{"compound": "CdCl2-type CdBr2", "space_group": "R-3m", "system": "at 2 GPa", "method": "HSE06@PBE", "calculated energy band gap [eV]": 3.75, "observed": "CdBr2 (R-3m) at ambient pressure: band gap = 4.5 eV"}
{"compound": "cubic Ba₄TeS₃", "space_group": "No. 221", "method": "PBEsol0", "calculated energy band gap [eV]": 3.32}
{"compound": "rhombohedral SiGe", "space_group": "No. 166", "method": "RPBE", "calculated energy band gap [eV]": 0.39, "observed": "Si0.5Ge0.5 (alloy, amorphous): optical gap = 1.43 eV (film, hydrogenated a-Si,Ge:H, about 50 at.% Ge, magnetron sputtered, Tauc plot)"}
{"compound": "tetragonal CuTlS₂", "space_group": "No. 122", "system": "on the lattice of CuTlSe2", "method": "r²SCAN", "calculated energy band gap [eV]": 0.00}
{"compound": "hcp Tc", "method": "GGA-PBEsol", "calculated energy band gap [eV]": 0.00, "observed": "band gap = 0 eV (hcp, a metal, no gap)"}
{"compound": "B3 AlP", "method": "GGA-PBE", "calculated energy band gap [eV]": 1.60, "observed": "band gap = 2.45 eV (300 K)"}
{"compound": "rutile-type SiO₂", "system": "+1% uniaxial strain along [110]", "method": "GW (G0W0@PBE)", "calculated energy band gap [eV]": 8.13, "observed": "unstrained SiO2 (P42/mnm): optical gap = 8.75 eV (single crystal, 290 K, optical absorption threshold)"}
{"compound": "tetragonal TiRhIrAl", "space_group": "No. 99", "method": "LDA", "calculated energy band gap [eV]": 0.00}
{"compound": "2H-SnS₂", "system": "-3% biaxial strain in the (0001) plane", "method": "GW (G0W0@PBEsol)", "calculated energy band gap [eV]": 2.03, "observed": "unstrained SnS2 (P-3m1): band gap = 2.14 eV (300 K, optical absorption)"}
{"compound": "zinc-blende InP", "space_group": "No. 216", "system": "-2% biaxial strain in the (110) plane", "method": "vdW-DF-cx", "calculated energy band gap [eV]": 0.55, "observed": "unstrained InP (cubic (-43m), F-43m): band gap = 1.35 eV"}
{"compound": "famatinite-type InGa₃P₄", "method": "HSE06@PBE", "calculated energy band gap [eV]": 2.15}
{"compound": "MoWC2", "space_group": "P-6m2", "system": "on the lattice of TaWC2", "method": "GGA-PBE", "calculated energy band gap [eV]": 0.00, "observed": "unstrained MoWC2 (hexagonal, P-6m2): band gap = 0 eV (a metal, no gap)"}
{"compound": "moissanite-6H (SiC)", "system": "started as P63mc (form 2)", "method": "HSE", "calculated energy band gap [eV]": 2.94, "observed": "band gap = 2.86 eV (α (mainly 6H), 298 K)"}
{"compound": "Mg2Si", "space_group": "Fm-3m", "system": "+1% biaxial strain in the (110) plane, other dimensions held", "method": "GGA-PBE", "remark": "doubtful: the gap is so narrow that the bands may be crossed or inverted", "calculated energy band gap [eV]": 0.13, "observed": "unstrained Mg2Si (Fm-3m): band gap = 0.77 eV (extrapolated to 0 K)"}
{"compound": "3R-AgGaO₂", "method": "LDA", "calculated energy band gap [eV]": 0.67, "observed": "band gap = 2.38 eV (α, delafossite)"}
{"compound": "cubic K₃Bi", "method": "r²SCAN+D3(BJ)", "calculated energy band gap [eV]": 0.75}
{"compound": "trigonal CSi₂", "space_group": "No. 156", "method": "GGA-PBEsol", "calculated energy band gap [eV]": 0.00}
{"compound": "rhombohedral InGaN₂", "space_group": "No. 166", "system": "-2% biaxial strain in the (0001) plane", "method": "HSE06@PBE", "calculated energy band gap [eV]": 1.78, "observed": "In0.5Ga0.5N (alloy, wurtzite, P63mc): band gap = 1.75 eV (film, 295 K, optical absorption)"}
{"compound": "antifluorite Na2S", "space_group": "Fm-3m", "system": "-2% biaxial strain in the (001) plane", "method": "r²SCAN+D4", "calculated energy band gap [eV]": 3.25}
{"compound": "zinc-blende CdSe", "space_group": "F-43m", "system": "-0.5% biaxial strain in the (001) plane", "method": "GLLB-SC", "calculated energy band gap [eV]": 1.44, "observed": "unstrained CdSe (zincblende, F-43m): band gap = 1.7 eV (300 K)"}
{"compound": "scheelite ZrGeO₄", "method": "HSE06@PBE", "calculated energy band gap [eV]": 5.98}
{"compound": "bcc Rb", "system": "at 6 GPa", "method": "GGA-PBEsol", "calculated energy band gap [eV]": 0.00, "observed": "Rb (Im-3m) at ambient pressure: band gap = 0 eV (a metal, no gap)"}
{"compound": "FeSi-type OsSi", "space_group": "No. 198", "method": "HSEsol", "calculated energy band gap [eV]": 1.13, "observed": "band gap = 0.34 eV (cubic)"}
{"compound": "trigonal GeSSe", "space_group": "No. 156", "system": "-1.5% uniaxial strain along [0001]", "method": "HSE", "calculated energy band gap [eV]": 0.69}